V₂NbTaO₁₀ in #6 was studied in DFT-LDA, where its volume equals 12.6 Å³/atom. AlB2-type WB₂ in #191 was studied in DFT (PBEsol), where its volume equals 8.7 Å³/atom. In experiments on WB2 (P6/mmm), the volume is 8.03 Å³/atom (diffraction).